First-principles data

Sc5Ag4Si (space group P4/mmm)
functional: r2SCAN+SOC
average volume per atom: 19.5 Å3/atom

MgCdHg4S6 (space group Cm)
functional: r²SCAN
electron band mass: 0.10 m0

AlGa2Ni4La (space group #166)
functional: MS-PBEl
remark: doubtful: it includes the strain energy of another functional's geometry
ΔHf: -0.51 eV atom⁻¹

CoZr2N2 (space group #139)
functional: RPA@PBEsol
remark: doubtful: it includes the strain energy of another functional's geometry
ΔHf: -1.41 eV atom⁻¹

GaZnCu2Te4 (space group #82), +0.5% uniaxial strain along [100]
functional: HSE06
average volume per atom: 27.3 Å3/atom

AlGa2N2As (space group #44)
functional: r²SCAN
lattice constant a: 3.440 Å
unit-cell parameter b: 3.479 Å
c lattice constant: 14.42 Å
density ρ: 5.182 g/cm³
average distance from each atom to its closest neighbor: 2.046 Å

W8Ta2Hf (space group #12)
functional: HISS
average volume per atom: 16.4 Å3/atom

Cu2RuO5 (space group #107), -0.8% biaxial strain in the (001) plane
functional: rev-vdW-DF2
strain perpendicular to the (001) plane: 1.185 %

Au5Cu (space group P-62m)
functional: SevenNet-l3i5 (machine-learned potential)
ΔHf: 0.01 eV atom⁻¹

KBiSn2O6 (space group R3)
functional: r²SCAN
ΔHf: -1.73 eV atom⁻¹

BaLaMn2S5 (space group P4/mmm), +1.5% biaxial strain in the (001) plane, other dimensions held
functional: HSE06
magnetic moment: 1.00 μ_B/atom

In3Al4P4Sb3 (space group R3m)
functional: LDA
remark: doubtful: it includes the strain energy of another functional's geometry
ΔHf: -0.20 eV atom⁻¹

WSBr4 (space group #2)
functional: rev-vdW-DF2
average volume per atom: 28.7 Å3/atom
lab value: WSBr4 (P21/c): volume 29.21 Å³/atom (diffraction)

In2PtPdZr2Mg2 (space group #115)
functional: PBEsol
reflectance at 589 nm: 46.90 %
real part of the complex refractive index at 589 nm: 2.843
optical constant k at λ = 589 nm: 2.578
real part of the complex refractive index at 193 nm: 1.315
optical constant k at λ = 193 nm: 2.458

Al5RhNi4 (space group #123)
functional: PBEsol
average volume per atom: 12.0 Å3/atom

Cu2SrO3 (space group #65), +2.4% shear strain between [001] and [010]
functional: HSE06
average DOS within approximately ±0.2 eV of the Fermi level: 0.192 states/eV per atom